{"compound": "NiPt5Fe2", "space_group": "I4/mmm", "system": "biaxially strained by -2.4% in the (001) plane", "method": "DFT (r2SCAN)", "magnetization M [μB per atom]": 1.21}
{"compound": "Ti4Pt4PbSi3", "space_group": "I-42m", "method": "DFT (PBEsol)", "remark": "doubtful", "static εr": 24.7}
{"compound": "La4Pd3O8", "space_group": "I4/mmm", "system": "biaxially strained by +1.6% in the (001) plane", "method": "DFT (r2SCAN)", "a-axis length [Å]": 4.206, "cell parameter along the c axis [Å]": 25.47, "calculated density [g/cm^3]": 7.392, "avg. NN distance rNN [Å]": 2.248, "d_min(O–first shell) [Å]": 2.103, "longest O bond length in the first coordination shell [Å]": 2.413}
{"compound": "Sc2TiN3", "space_group": "P-3m1", "system": "on the lattice of Sc2HfN3", "method": "DFT (PBEsol)", "phonon-limited basal-plane resistivity at 300 K [μΩ·cm]": 29.00, "c-axis resistivity due to electron-phonon scattering at 300 K [μΩ·cm]": 55.89, "λe-ph": 0.474, "electron mean free path (EMFP) at 300 K [nm]": 4.809}
{"compound": "Sn5Ge4Si", "space_group": "Imm2", "method": "hybrid DFT (HSE06)", "mean atomic volume [Å3/atom]": 28.3}
{"compound": "NaBiZr2O6", "space_group": "R3", "method": "r2SCAN+D3(BJ)-ATM", "mean atomic volume [Å3/atom]": 13.5}
{"compound": "ZrV5O3", "space_group": "P31m", "method": "DFT (PBEsol)", "remark": "doubtful: the cell is unstable against strain in DFT", "C11 [GPa]": 242.7, "C12 [GPa]": 224.5, "C13 [GPa]": 182.5, "C33 [GPa]": 372.4, "C44 [GPa]": -311.7}
{"compound": "InGaP2O8", "space_group": "C2", "method": "hybrid DFT (HSE06)", "calculated density [g/cm^3]": 3.279, "avg. NN distance rNN [Å]": 1.596, "a-axis length [Å]": 7.220, "b-axis length [Å]": 7.204, "cell parameter along the c axis [Å]": 7.293, "lattice parameter β (conventional cell) [deg]": 90.08}
{"compound": "wurtzite zinc(II) sulfide", "system": "shear strain of +6.75% between the [1-100] and [0001] directions", "method": "DFT (PBEsol)", "remark": "without LO-TO splitting", "top zone-centre optical mode [cm^-1]": 337, "lab value": "unstrained ZnS (F-43m): highest zone-centre phonon = 278 cm⁻¹ (at 16 K, by Raman scattering)"}
{"compound": "Ag2YBiTe4", "space_group": "P2/m", "method": "vdW-DF-C09", "E_form [eV/atom]": -0.49}
{"compound": "TiGaB", "space_group": "P-6m2", "system": "biaxially strained by -1% in the (0001) plane", "method": "MACE-MPA-0 (machine-learned potential)", "strain energy per atom [meV/atom]": 4.031, "average in-plane stress (tensile positive) [GPa]": -5.376}
{"compound": "PtCu4", "space_group": "I4/m", "method": "EAM (force field)", "mean atomic volume [Å3/atom]": 11.7}